First-principles data

At the PBE+D3(BJ) level, ordered InTe0.25Se0.375S0.375 (P3m1) (uniaxial [1-100] strain of -1.6%) shows a mean atomic volume of 29.5 Å3/atom.
In experiments on ScN (Fm-3m), the highest zone-centre phonon is 340.7 cm⁻¹ (film, spectroscopic ellipsometry). According to GGA-PBEsol, B1 scandium nitride (remark: without LO-TO splitting) has a top zone-centre optical mode of 312 cm-1.
According to GGA-PBEsol, Pb2GaNbO6 (P4/mmm) has a ΔE_f of -1.95 eV/atom.
According to PET-OMat-S (machine-learned potential), CaAuAs (P6_3/mmc) ((10-10) biaxial strain, ε = +2%) has a mean atomic volume of 23.6 Å3/atom.
In the lab, GdRu2Si2 (I4/mmm) shows a saturation moment per atom of 1.4 μB (ThCr2Si2-type tetragonal, forced ferromagnetic, single crystal, 5 K, magnetization). According to PBEsol+U, GdRu2Si2 (I4/mmm) has a magnetic moment of 1.44 μB/atom.
According to PET-OMat-S (machine-learned potential), CoNi4Cu5 (P-6m2) (at 5 GPa) has a mean atomic volume of 10.9 Å3/atom.
According to r2SCAN meta-GGA, Sr2InVO6 (Fm-3m) (remark: doubtful: it includes the strain energy of another functional's geometry) has a ΔE_f of -2.73 eV/atom.
In experiments on unstrained CdTe (zinc blende, F-43m), the band gap is 1.5 eV. At the HSE06@PBE level, cinnabar-type cadmium telluride (cell parameters taken from HgTe) shows a calculated band gap of 0.93 eV.
At the r2SCAN meta-GGA level, B2 nickel beryllide shows a mean atomic volume of 8.7 Å3/atom.
According to GGA-PBE, LaYAl2O6 (R32) (+1% uniaxial strain along [0001], other dimensions held) has a calculated band gap of 4.58 eV.
At the GGA-PBEsol level, a 2D form of SnMgO2 (under an in-plane biaxial strain of +2%) shows a valence band maximum below the vacuum level of 5.17 eV.
At the GGA-PBE level, ordered MgS0.5Se0.5 (P3m1) shows an ε(0) of 7.1.